Computed values

## La3PtSi3 (space group Imm2)
r²SCAN+rVV10 results
mean surface energy of the equilibrium shape: 1.02 J/m²
share of the equilibrium shape on its main form of face: 43 %
flatness of the equilibrium shape: 1.27
elongation of the equilibrium shape: 1.12
sphericity of the equilibrium shape: 0.89
formation energy of a 5 nm particle: -0.723 eV per atom

## tetragonal CuMg₂GaS₄ (space group I4̄2m, tetragonal)
r²SCAN+U, scaled to measurement results
energy of Mn²⁺'s emission from r2SCAN+U: 2.12 eV

## rhombohedral Y₆VO₁₂ (space group R3̄, rhombohedral), (0001) facet
DFT-r2SCAN results
work function: 6.20 eV

## CaPtGe (space group Pnma), (101) surface
DFT-r2SCAN results
adsorption energy of CO by r2SCAN: -1.442 eV

## triclinic Y₄Al₄O₁₁ (space group P1, triclinic)
DFT-HSE06 results
calculated band gap: 2.77 eV

## Zr3Te2 (space group I4/mmm)
r²SCAN+rVV10 results
barrier to sliding: 7.88 meV/Å²
barrier to sliding, at the harder gap if there are two: 7.88 meV/Å²

## tetragonal TmFe₂B₂ (space group I4/mmm, tetragonal)
DFT-r2SCAN results
remark: 4f levels left out
calculated band gap: 0.00 eV

## orthorhombic BaCoSi₂ (space group Cmcm, orthorhombic)
DFT-r2SCAN results
density: 5.01 g/cm³
energy above competing phases: 295 meV/atom
cohesive energy: 4.24 eV/atom
states at Fermi level: 0.45 per eV per atom

## VO2(B) (space group C2/m)
r²SCAN+U results
largest atomic moment: 1.05 μB
magnetisation: 0.34 T
size of the spin polarisation at Fermi level: 100 %
lead of parallel spins over the best other order: 7 meV per magnetic atom

## monoclinic AuAs₂ (space group C2/c, monoclinic)
DFT-r2SCAN results
density: 8.78 g/cm³
energy above competing phases: 5 meV/atom
cohesive energy: 3.09 eV/atom
states at Fermi level: 0.39 per eV per atom

## dolomite-type SrSn(BO₃)₂
r²SCAN+U ΔSCF, scaled to measurement results
estimated energy of Ce³⁺'s lowest 4f-5d absorption: 3.99 eV

## ScZr2Ga2 (space group P4/mbm)
DFT-r2SCAN results
elongation of the equilibrium shape: 1.04
flatness of the equilibrium shape: 1
share of the equilibrium shape on its main form of face: 31 %
mean surface energy of the equilibrium shape: 1.73 J/m²
formation energy of a 5 nm particle: -0.349 eV per atom
sphericity of the equilibrium shape: 0.97

## tetragonal ordered Mg₀.₂₅Hg₀.₅Cd₀.₂₅S (space group I4̄2m, tetragonal)
an optimally tuned hybrid with spin-orbit coupling results
calculated band gap: 2.16 eV

## orthorhombic SrCaGe (space group Pnma, orthorhombic), (001) facet
band alignment in G0W0 (on r²SCAN's bands) results
remark: about 0.4 eV more on a face of like energy
ionisation energy by G0W0 at the most stable face: 2.98 eV
electron affinity by G0W0: 1.97 eV

## tetragonal NbVO₅ (space group P4/nmm, tetragonal)
the study of doping limits (r²SCAN, against HSE06's band edges) results
n-type doping limit below the conduction-band bottom: -0.90 eV

## Mg7SiN6 (space group Ibam)
DD-r²SCANH results
excess of the least direct gap over the band gap by DD-r2SCANH: 0.17 eV

## triclinic Mg₈Hg₃ZnSe₁₂ (space group P1, triclinic)
HSEsol results
net moment: 0.00 μB per atom

## FePtSb4 (space group P21/c)
DFT-r2SCAN results
mean energy of a set of vacancies: 2.02 eV

## monoclinic CuHgInTe₃ (space group Cc, monoclinic)
r²SCAN+rVV10 results
density: 6.73 g/cm³
energy above competing phases: 1 meV/atom
cohesive energy: 2.78 eV/atom

## orthorhombic CaHf₂N₃ (space group Pnma, orthorhombic), (102) facet
DFT-r2SCAN results
work function: 2.12 eV

## tetragonal Ce₂MgCu₂ (space group P4/mbm, tetragonal)
DFT-r2SCAN results
remark: the magnetic order is undecided
net moment: 0.00 μB per atom

## monoclinic Sr₈Ca₁₅VSb₁₆ (space group Cm, monoclinic)
HSEsol results
energy of formation: -1.13 eV per atom

## zincblende Ge₀.₅Si₀.₅, (110) facet
DFT-r2SCAN results
surface energy: 1.44 J/m²

## monoclinic Zr₅Te (space group C2/m, monoclinic), (201̄) facet
DFT-r2SCAN results
surface energy: 1.40 J/m²

## monoclinic ordered Hg₀.₆₂₅Cd₀.₃₇₅ (space group C2/m, monoclinic)
r²SCAN+rVV10 results
density: 12.03 g/cm³
energy above competing phases: 23 meV/atom
cohesive energy: 0.95 eV/atom
states at Fermi level: 0.29 per eV per atom

## η-MgZn₂ (space group P6₃/mmc, hexagonal), (101̄1) facet
DFT-r2SCAN results
surface energy: 1.03 J/m²

## X2-Y2SiO5 (space group C2/c), B on Si's site
the study of a defect (r²SCAN, against HSE06's band edges) results
defect's formation energy in mid-gap, under the growth that favours it: 0.33 eV

## orthorhombic La(CN₂)F (space group Cmcm, orthorhombic)
DFT-r2SCAN results
volume: 13.3 Å³ per atom

## tetragonal Li₂CaGeSe₄ (space group I4̄2m, tetragonal)
DFT-HSE06 results
calculated least direct gap: 2.11 eV
calculated band gap with spin-orbit coupling: 2.10 eV

## HfS2 (space group Fd-3m)
DFT-r2SCAN results
energy of formation: -1.79 eV per atom

## kesterite-type copper zinc germanium sulfide
HSE06+D3 results
calculated least direct gap: 2.16 eV
calculated band gap with spin-orbit coupling: 2.16 eV
density: 4.50 g/cm³
energy above competing phases: -19 meV/atom
lab value: band gap 2.25 eV (single crystal, spectroscopic ellipsometry at room temperature); Cu2ZnGeS4 (orthorhombic wurtz-stannite, Pmn21): density 4.35 g/cm³ (calculated from X-ray cell)

## orthorhombic YNiGe (space group Pnma, orthorhombic), (101) facet
DFT-r2SCAN results
remark: on (101), with the saddle 0.11 eV below the gas
barrier to splitting gaseous H2 in r2SCAN: 0 eV